Simulation summary

GGA-PBEsol run on SnSi₄C₅ (P3m1), +1% [1-100] uniaxial strain finished: lattice constant a = 3.196 Å, lattice constant c = 13.05 Å, density = 4.210 g/cm³, mean distance to the nearest neighbour = 1.904 Å, shortest distance from Si to its first shell of neighbours = 1.846 Å, longest distance from Si to its first shell of neighbours = 1.946 Å
PET-OMat-S (machine-learned potential) run on PbSiS₃ (R3c), ε = +2% along [0001], all other strain components zero finished: energy relative to the unstrained cell = 1.128 meV/atom, uniaxial stress, positive in tension = 0.596 GPa
GGA-PBEsol run on hcp Co, (0001) in-plane biaxial strain of -1.6% finished: lattice constant a = 2.415 Å, lattice constant c = 4.005 Å, density = 9.673 g/cm³, mean distance to the nearest neighbour = 2.415 Å, shortest distance from Co to its first shell of neighbours = 2.415 Å, longest distance from Co to its first shell of neighbours = 2.440 Å; vs experiment: unstrained Co (hcp, P63/mmc): density = 8.8 g/cm³ (298 K); unstrained Co (ε (hexagonal), P63/mmc): a = 2.507, c = 4.069 Å
GGA-PBE run on Co4Hf4Si7 (I4/mmm) finished: largest spin moment on one atom = 0.000 μB
rSCAN run on GeSi₂ (P-3m1), +1.2% [1-100] uniaxial strain finished: calculated smallest direct gap = 1.361 eV
GGA-PBE run on Al₂Rh (P4/mmm) finished: density of states within about 0.2 eV of the Fermi level = 0.423 states/eV per atom, mean Fermi velocity = 7.201 10⁵ m/s
r²SCAN run on Ru₃Pt (Imm2) finished: density of states within about 0.2 eV of the Fermi level = 1.049 states/eV per atom, mean Fermi velocity = 4.010 10⁵ m/s
rev-vdW-DF2 run on ZnCu₃S₄ (P4mm), at the lattice parameters of CdCu₃S₄ finished: calculated band gap = 0.00 eV
HSE06@PBE run on β-Si₃N₄ (P6₃/m), +6.75% shear deformation between [0001] and [11-20] finished: calculated band gap = 5.72 eV; vs experiment: unstrained Si3N4 (amorphous): band gap = 5.0 eV (approximate value)
MACE-MPA-0 (machine-learned potential) run on WFe (Cmmm) finished: volume = 13.5 Å³/atom
GGA-PBEsol run on TaNbO₅ (Pmn2₁) finished: calculated band gap = 2.12 eV
PET-OMAD-S+D3(BJ) (machine-learned potential) run on WMoS₄ (P-6m2), -2% [11-20] uniaxial strain finished: volume = 16.2 Å³/atom
optB88-vdW run on cubic K₃Sb (remark: without LO-TO splitting) finished: highest zone-center phonon frequency = 119 cm-1
GGA-PBE run on Fe (I4/mmm) finished: volume = 10.9 Å³/atom; vs experiment: Fe (Im-3m): volume = 11.70 Å³/atom (8 K, diffraction)
GGA-PBEsol run on Ca₂NBr (R-3m), (0001) in-plane biaxial strain of +1.5% finished: lattice constant a = 3.717 Å, lattice constant c = 20.27 Å, density = 3.575 g/cm³, mean distance to the nearest neighbour = 2.608 Å, shortest distance from Br to its first shell of neighbours = 3.059 Å, longest distance from Br to its first shell of neighbours = 3.059 Å; vs experiment: unstrained Ca2NBr (R-3m): a = 3.717, c = 21.558 Å
SCAN run on Ca₂Sn₂Se₃Te₃ (Cm) (remark: doubtful: it includes the strain energy of another functional's geometry) finished: formation energy = -0.79 eV/atom
GGA-PBE run on LaTiO2S (P4/mmm), at 4 GPa finished: density of states within about 0.2 eV of the Fermi level = 0.378 states/eV per atom
GGA-PBE run on VRuSi (F-43m), at the lattice parameters of VNiSi finished: density of states within about 0.2 eV of the Fermi level = 1.333 states/eV per atom, mean Fermi velocity = 2.573 10⁵ m/s
GGA-PBEsol run on L10 FePt (P4/mmm) finished: density of states within about 0.2 eV of the Fermi level = 0.637 states/eV per atom, mean Fermi velocity = 5.112 10⁵ m/s, spin polarisation near the Fermi level = -36.18 %, largest spin moment on one atom = 2.819 μB, energy relative to the CsCl type structure = -196.4 meV/atom; vs experiment: ordered moment = 2.8 μB (for Fe, by neutron diffraction, on a bulk sample)
r2SCAN+D4 run on Sr₃SSe₂ (P-6m2) finished: hole mass (harmonic mean over directions) = 0.926 m_e
SCAN run on Y₂In₃N₅ (Immm) finished: calculated smallest direct gap = 0.661 eV
SevenNet-0 (machine-learned potential) run on Ti₂Ru₄IrAl₃ (P4mm), (001)-plane biaxial strain: -2.4%, cell clamped out of plane finished: energy relative to the unstrained cell = 25.05 meV/atom, mean in-plane stress, positive in tension = -13.03 GPa
HSE run on Ni₃SO₆ (R3), (0001) in-plane biaxial strain of +1.5% (remark: not the ground state) finished: largest spin moment on one atom = 1.712 μB
GGA-PBEsol run on LaPt (Cmcm) finished: formation energy = -1.11 eV/atom; vs experiment: formation enthalpy = -199 kJ/mol (298 K, high temperature calorimetry)
r²SCAN run on In3GaP4 (P3m1), -1% uniaxial strain along [1-100] finished: calculated band gap = 0.75 eV; vs experiment: In0.75Ga0.25P (P63mc): band gap = 1.6 eV (nanostructure, 10 K, photoluminescence assigned to band-to-band emission)
PBE+U run on NaV₃O₈ (P2₁/m) finished: formation energy = -2.35 eV/atom
r²SCAN run on Y₂Al₃N₅ (I4/mmm) (remark: without LO-TO splitting) finished: highest zone-center phonon frequency = 887 cm-1
vdW-DF-C09 run on Mg2GeO2Se2 (Cm) finished: calculated band gap = 0.55 eV
rigid-ion Morse (force field) run on Mg₂TiSnO₆ (R3) finished: shear modulus (Hill average) = 73.76 GPa, Young's modulus (Hill average) = 191.2 GPa, elastic constant C11 = 305.0 GPa, elastic constant C12 = 121.5 GPa, elastic constant C13 = 82.00 GPa, elastic constant C33 = 241.3 GPa
PBE+D3(BJ) run on TiSn₃S₄Se₄ (P3m1), +2% [0001] uniaxial strain finished: mean transverse strain = -0.163 %
GGA-PBEsol run on Ga₃AgSn (R3m) finished: density of states within about 0.2 eV of the Fermi level = 0.356 states/eV per atom
GGA-PBE run on AsTe (Fm-3m) finished: density of states within about 0.2 eV of the Fermi level = 0.519 states/eV per atom, mean Fermi velocity = 15.11 10⁵ m/s